First-principles data

* LaCo2B2 [I4/mmm], +3% uniaxial strain along [001], other dimensions held: GGA-PBEsol (remark: without LO-TO splitting) maximum zone-center phonon frequency (no LO-TO splitting) 603 1/cm
* tetragonal titanium dihydride: GGA-PBEsol (remark: without LO-TO splitting) maximum zone-center phonon frequency (no LO-TO splitting) 1375 1/cm
* CaC2-type barium peroxide, +1.2% biaxial strain in the (001) plane: SevenNet-0 (machine-learned potential) (remark: without LO-TO splitting) maximum zone-center phonon frequency (no LO-TO splitting) 864 1/cm [experiment: unstrained BaO2 (I4/mmm): highest zone-centre phonon = 843 cm⁻¹ (powder, Raman)]
* Cd3SnSe4 [P4/mmm]: GGA-PBEsol (remark: without LO-TO splitting) maximum zone-center phonon frequency (no LO-TO splitting) 162 1/cm
* CrB-type BaPb: PET-OMAD-S (machine-learned potential) (remark: without LO-TO splitting) maximum zone-center phonon frequency (no LO-TO splitting) 103 1/cm
* CaCu2 [I4/mmm]: GGA-PBEsol (remark: without LO-TO splitting) maximum zone-center phonon frequency (no LO-TO splitting) 218 1/cm
* TiMoSiC [P63mc]: MACE-MPA-0 (machine-learned potential) (remark: without LO-TO splitting) maximum zone-center phonon frequency (no LO-TO splitting) 546 1/cm
* double perovskite Ba2CdWO6: GGA-PBEsol (remark: without LO-TO splitting) maximum zone-center phonon frequency (no LO-TO splitting) 840 1/cm [experiment: highest zone-centre phonon = 845 cm⁻¹ (powder, Raman)]